Calculated properties

With PET-OMat-S+D3(BJ) (machine-learned potential), we obtain for monoclinic Ga2B2AsPSb2 [Pm] a Debye temperature from elastic constants of 343.9 K.

Calculations on trigonal Cu2GaAlO4 [P-3m1] with PBEsol+D3 yield an electron effective mass of 0.51 m₀.

With GGA-PBEsol, we obtain for a sheet of In8Te4Se3S (+0.75% equibiaxial in-plane strain) (remark: doubtful) an IP of 5.36 eV.

In experiments on Ge (diamond structure, Fd-3m), the bulk modulus is 77 GPa (single crystal). With r²SCAN, we obtain for hexagonal-diamond Ge a bulk elastic modulus of 73 GPa.

With r²SCAN, we obtain for tetragonal HfZr3Au6In6 [I-42m] ((001)-plane biaxial strain: -2.4%) an atomic volume of 19.6 Å^3/atom.

Calculations on rhombohedral SnSi4C5 [R3m] with GGA-PBE yield an atomic volume of 11.6 Å^3/atom.

Calculations on hexagonal WMo3S8 [P-6m2] with GFN1-xTB (tight binding) (remark: doubtful: it relaxed to a cell whose proportions differ from the given one's by over 8%) yield a wavenumber of the lowest-lying optical phonon at the Brillouin zone centre (negative if imaginary) of 13.78 cm-1.

Calculations on hexagonal Li3Bi [P63/mmc] (-1.6% [0001] uniaxial strain) with PBE+D3 yield an electron effective mass of 0.28 m₀.

With GGA-PBE, we obtain for beta-Mg3As2 [P-3m1] a harmonic average of the effective mass of holes over crystal directions of 0.163 m₀.

Experimentally, unstrained Na2O (Fm-3m) has a static permittivity of 15 (at 450 MHz). Calculations on antifluorite Na2O (+2.4% [111] uniaxial strain) with GGA-PBE yield a static dielectric constant κ of 7.8.

Calculations on Ga2AlAs3 [P3m1] with LDA yield an atomic volume of 22.3 Å^3/atom.

Calculations on monoclinic Ga6Al2NP7 [Pm] with rSCAN (remark: doubtful: it includes the strain energy of another functional's geometry) yield an E_f of -0.52 eV per atom.

Calculations on rhombohedral BiFeO3 [R3c] (-1.5% biaxial strain in the (0001) plane) with GGA-PBEsol yield a lattice strain Δd/d_0 of the (0001) planes of 1.400 %.

With GW (G₀W₀@PBE), we obtain for trigonal ScInAlN3 [P3m1] ((0001)-plane biaxial strain: +2%) a calculated band-gap energy of 2.85 eV.

With GGA-PBEsol, we obtain for tetragonal InLiO [P4/mmm] (remark: without LO-TO splitting) a highest Γ-point phonon frequency of 368 cm-1.

Calculations on tetragonal MgBr2 [P42/mnm] with PBEsol+D3(BJ)-ATM yield a static dielectric constant κ of 8.7.

Calculations on hexagonal AlBAs2 [P-6m2] with PBE+D4 (remark: without LO-TO splitting) yield a highest Γ-point phonon frequency of 566 cm-1.

Calculations on MgS [R3m] with GGA-PBE yield a calculated lowest direct band-gap energy E_dir of 3.372 eV.

With PBEsol+D3(BJ), we obtain for triclinic In2GaAlN4 [P1] (P1-type order, 56% pairs of dissimilar atoms) (remark: doubtful: it includes the strain energy of another functional's geometry) an E_f of -0.62 eV per atom.

Calculations on trigonal Ga2NSb [P3m1] with GGA-PBEsol yield a DOS within ~0.2 eV of E_F of 0.389 states/eV per atom and an average Fermi velocity of 6.170 10⁵ m/s.

Experimentally, unstrained Te (P3121) has a band gap of 0.35 eV (300 K). Calculations on trigonal Te [P3121] (-0.75% biaxial strain in the (11-20) plane) with PBE+D3(BJ) (remark: doubtful: the gap is so narrow that the bands may be crossed or inverted) yield a calculated lowest direct band-gap energy E_dir of 0.054 eV.

Calculations on trigonal Ge2PbC3 [P3m1] with MACE-MPA-0 (machine-learned potential) (remark: doubtful: it includes the strain energy of another functional's geometry) yield an E_f of 0.89 eV per atom.

Experiment gives unstrained BaZrO3 (cubic perovskite, Pm-3m) a band gap of 4.8 eV (powder, UV-visible spectroscopy). With r²SCAN, we obtain for cubic perovskite BaZrO3 (-1% [111] uniaxial strain) a calculated band-gap energy of 3.65 eV.

With PBE+D3(BJ), we obtain for VS2 [P-3m1] an atomic volume of 16.0 Å^3/atom.

Calculations on trigonal TaWMoS6 [P3m1] with r²SCAN (remark: doubtful: it includes the strain energy of another functional's geometry) yield an E_f of -1.03 eV per atom.

In the lab, Li3N (P63/mmc) shows a = 3.552, c = 6.311 Å (powder, 293 K). In the lab, Li3N (hexagonal, P6/mmm) shows a density of 1.2954 g/cm³. With GGA-PBEsol, we obtain for β-Li3N a ρ_calc of 1.716 g/cm^3, a mean nearest-neighbour distance of 2.042 Å, a unit-cell edge length a of 3.524 Å, a unit cell dimension c of 6.270 Å and an average of the 11 shortest interatomic distances from the N site of 2.185 Å.

Calculations on AuBiSn2 [P-3m1] with r²SCAN yield a DOS within ~0.2 eV of E_F of 0.433 states/eV per atom and an average Fermi velocity of 10.15 10⁵ m/s.

With GGA-PBE, we obtain for hexagonal Sm2Co3Ge [P63/mmc] an E_f of -0.29 eV per atom.

With r²SCAN, we obtain for cubic NbMnCoAl [F-43m] ((001)-plane biaxial strain: -0.5%) (remark: without LO-TO splitting) a highest Γ-point phonon frequency of 347 cm-1.

Calculations on monoclinic LuAlSi2O7 [C2/c] with r²SCAN yield a calculated band-gap energy of 5.07 eV.

With PET-MAD-S 1.6 (machine-learned potential), we obtain for rhombohedral ZrSiC2 [R3m] (+0.8% [0001] uniaxial strain) an atomic volume of 13.4 Å^3/atom.

Calculations on trigonal YGe2InTe5 [P3m1] ((0001)-plane biaxial strain: -3%) with rev-vdW-DF2 yield a strain-induced change in total energy of 14.35 meV/atom and a mean in-plane stress σ_∥ (positive = tensile) of -2.576 GPa.